Simulation summary

- hexagonal TiIrGe(11-20) surface [P-6m2], film 8.5 angstroms in thickness: r2SCAN+SOC work function 4.58 eV
- tetragonal Mg7InSn2(100) surface [I4/mmm], film 9.6 angstroms in thickness: PBEsol work function 3.66 eV
- TiNi5, film with its surfaces parallel to the (010) planes, ~10 Å thick, outermost Ni replaced by Pd: optB86b-vdW work function 4.91 eV
- CoCr2Te4 [C2/m], (001) surface, 11.6 Å film: PBEsol work function 4.58 eV
- monoclinic potassium hexabromoosmate(IV) [C2/m], (001) facet, film 17.8 angstroms in thickness: vdW-DF-C09 work function 4.93 eV
- tetragonal CaPdNiP2(100) surface [I-4m2], film 8.0 angstroms in thickness: HSE06 work function 3.93 eV
- LaYAu4, film with its surfaces parallel to the (101) planes, ~10 Å thick, outermost Au replaced by Pd: r2SCAN work function 3.89 eV
- tetragonal Sc3CuAl2(101) surface [P4/mmm], film 9.2 angstroms in thickness: r2SCAN work function 3.63 eV
- tetragonal TaCu2Al(110) surface [P4/mmm], film 10.1 angstroms in thickness: r2SCAN+SOC work function 4.43 eV
- Y2C electride [R-3m], (10-11) surface, 6.1 Å film: PBEsol work function 2.81 eV; vs experimental value: Y2C (R-3m): work function = 2.9 eV (polycrystal, photoelectron spectroscopy)
- tetragonal SrTiIr(100) surface [P4/nmm], film 4.3 angstroms in thickness: SCAN+rVV10 work function 2.67 eV
- Y2CoZn [Fm-3m], (110) surface, 12.0 Å film: LDA work function 3.50 eV